{"formula": "Mo2GeB2", "sg": "P4/mbm", "xc": "r2SCAN meta-GGA", "calculated band gap [eV]": 0.00}
{"formula": "Cs5Nb14O20", "sg": "I4/mmm", "xc": "DFT (PBEsol)", "calculated band gap [eV]": 0.00}
{"formula": "WMo2Te6", "sg": "P2_1/m", "xc": "HSE06 hybrid DFT", "calculated band gap [eV]": 0.00}
{"formula": "Ac2Si2S7", "sg": "P2_1/c", "xc": "HSE06 hybrid DFT", "calculated band gap [eV]": 3.34}
{"formula": "Zn2SnGeN4", "sg": "Pmn21", "xc": "HSE06 hybrid DFT", "calculated band gap [eV]": 1.97}
{"formula": "GaAl4As5", "sg": "I-4", "xc": "HSE06 hybrid DFT", "calculated band gap [eV]": 2.07}
{"formula": "Lu3Au3Sb4", "sg": "P6_3mc", "xc": "HSE06 hybrid DFT", "calculated band gap [eV]": 0.00}
{"formula": "NaMg16Zn15HTe31", "sg": "Cm", "xc": "HSEsol", "calculated band gap [eV]": 2.48}
{"formula": "Ge3As2Te6", "sg": "P6_3mc", "xc": "HSE06 hybrid DFT", "calculated band gap [eV]": 0.42}
{"formula": "NaSnP", "sg": "R-3m", "xc": "HSE06 hybrid DFT", "calculated band gap [eV]": 0.32, "experiment": "NaSnP (P63mc): band gap 0.95 eV (powder, diffuse reflectance)"}
{"formula": "KTl3Bi2O2(BO3)2", "sg": "P1", "xc": "r2SCAN meta-GGA", "calculated band gap [eV]": 2.84}
{"formula": "TiRu2OsAl2", "sg": "P-3m1", "xc": "SCAN", "calculated band gap [eV]": 0.00}
{"formula": "Na2Ca(O2)2", "sg": "Fddd", "xc": "HSE06 hybrid DFT", "calculated band gap [eV]": 4.02}
{"formula": "PbO", "sg": "P4/ncc", "xc": "HSE06 hybrid DFT", "calculated band gap [eV]": 2.67, "experiment": "PbO (tetragonal alpha-PbO, P4/nmm): band gap 1.9 eV (optical measurement)"}
{"formula": "Ge3O5(OH)2", "sg": "C2", "xc": "HSE06 hybrid DFT", "calculated band gap [eV]": 4.30}
{"formula": "Ca6Te2O13", "sg": "P1", "xc": "HSE06 hybrid DFT", "calculated band gap [eV]": 4.52}
{"formula": "Mg4ZnO5", "sg": "R-3m", "xc": "HSE06 hybrid DFT", "calculated band gap [eV]": 5.30}
{"formula": "SrPbIn2Ge8N14", "sg": "P1", "xc": "r2SCAN meta-GGA", "calculated band gap [eV]": 2.01}
{"formula": "PbCu7W8O32", "sg": "C2", "xc": "r2SCAN+U", "calculated band gap [eV]": 1.01}
{"formula": "RbNa2LiSc4O8", "sg": "P63/mmc", "xc": "HSE06 hybrid DFT", "calculated band gap [eV]": 5.27}
{"formula": "Cs3CoFeWN4", "sg": "P1", "xc": "r2SCAN meta-GGA", "calculated band gap [eV]": 0.76}
{"formula": "Si2SeS3", "sg": "C2", "xc": "r2SCAN meta-GGA", "calculated band gap [eV]": 1.84}
{"formula": "HgAl2S4", "sg": "Pc", "xc": "an optimally tuned hybrid with spin-orbit coupling", "calculated band gap [eV]": 3.94}
{"formula": "TiPt7", "sg": "I4/mmm", "xc": "r2SCAN meta-GGA", "calculated band gap [eV]": 0.00}